Computed values

Within r2SCAN+rVV10, tetragonal Ba4AgSc2O7Br2 (I4mm, No. 107) is found to have a volume of 18 Å³ per atom.
anti-CdCl2-type Cs2O was studied in r2SCAN+rVV10, where its volume equals 32 Å³ per atom. When Cs2O (R-3m) is measured, the volume is 33.10 Å³/atom (diffraction).
monoclinic VB2O4 (C2/c, No. 15) was studied in HSE06, where its volume equals 8 Å³ per atom.
Within r2SCANh, orthorhombic LaAsS (Pnma, No. 62) is found to have a volume of 24 Å³ per atom.
rhombohedral Pt2Te3 (R-3m, No. 166) was studied in r2SCAN+D4, where its volume equals 24 Å³ per atom. As measured, it has a volume of 23.54 Å³/atom (diffraction).
ZrVC2 (R-3m) was studied in r²SCAN, where its volume equals 11 Å³ per atom.
Within HSE06, monoclinic Mg9Ni6Ga4O21 (Cm, No. 8) is found to have a volume of 10 Å³ per atom.
Within r2SCAN+rVV10, monoclinic BAsSe3 (P21/c, No. 14) is found to have a volume of 26 Å³ per atom.
rock-salt ZrO (Fm-3m, No. 225) was studied in r²SCAN, where its volume equals 12 Å³ per atom. When it is measured, the volume is 12.33 Å³/atom (diffraction).
monoclinic NaMn15Se15At (C2, No. 5) was studied in HSE06, where its volume equals 27 Å³ per atom.
Within r2SCAN+rVV10, Sc3RhS6 (Fdd2) is found to have a volume of 20 Å³ per atom.
Within r²SCAN, cubic Pb2Mn2O7 (Fd-3m, No. 227) is found to have a volume of 12 Å³ per atom.
Within r²SCAN, triclinic ordered Mg0.4Zn0.6Te0.2S0.8 (P1, No. 1) is found to have a volume of 22 Å³ per atom.
Within r2SCAN+rVV10, tetragonal CsY36N36 (P4/mmm, No. 123) is found to have a volume of 17 Å³ per atom.
Within r²SCAN, rhombohedral ordered Ba1.5Sr1.5InIrO6 (R32, No. 155) is found to have a volume of 15 Å³ per atom.
Within r²SCAN, hexagonal VPt3 (P63/mmc, No. 194) is found to have a volume of 15 Å³ per atom. In the lab, VPt3 (Pm-3m) shows a volume of 14.59 Å³/atom (diffraction).